Calculations on NaCuF3 [C2/c] with r²SCAN yield a maximum magnetic moment on an individual atom of 0.75 μ_B, a saturation magnetization of 0.00 T and an energy by which FM order is favored over the best competing order of -32 meV per magnetic atom.

Calculations on chalcopyrite Ga₀.₅Al₀.₅As with an optimally tuned hybrid (PBE-based) yield a tuned fraction of short-range exact exchange of 28.6 % and a spread of the Wannier function used for tuning of 3.03 Å².

Calculations on NaNbO₃ [I4/mcm, No. 140] with r²SCAN yield a cell volume per atom of 12 Å³ per atom. In the lab, NaNbO3 (Pbcm) shows a volume of 11.88 Å³/atom (diffraction).

With r²SCAN, we obtain for Fe4Co8Ge3Si [Pm-3m] a formation energy from the elements of -0.3 eV atom⁻¹.

Calculations on HP-Bi₂O₃ [P31c, No. 159] with GGA-PBE yield a cell volume per atom of 17 Å³ per atom. As measured, Bi2O3 (P-421c) has a volume of 16.91 Å³/atom (diffraction).

With r²SCAN, we obtain for VMnB [Cmcm, No. 63] a magnetization M of 0.0 μB per atom.

Calculations on AlOCl [Pmmn, No. 59] with r2SCAN+rVV10 yield an exfoliation energy of 14.7 meV/Å².

With r²SCAN, we obtain for SrPa2O6 [P-31m] a crystallographic density Dx of 7.00 g/cm^3 and an energy of cohesion of 7.20 eV atom⁻¹.

With r²SCAN, we obtain for Rh₈Zn [I4/mmm, No. 139] a magnetization M of 0.4 μB per atom.

Calculations on TaIr [Pnma] with GGA-PBE yield a formation energy from the elements of -0.6 eV atom⁻¹.

Calculations on CsPdF₄ [Imma, No. 74] with r²SCAN yield a magnetization M of 0.0 μB per atom.

Calculations on CrF₃ [Fddd, No. 70] with r2SCAN+rVV10 yield a maximum magnetic moment on an individual atom of 2.41 μ_B, a saturation magnetization of 0.68 T and an energy by which FM order is favored over the best competing order of 3 meV per magnetic atom. As measured, CrF3 (rhombohedral VF3 type, R-3c) has an ordered moment of 3 μB (for Cr, neutron diffraction).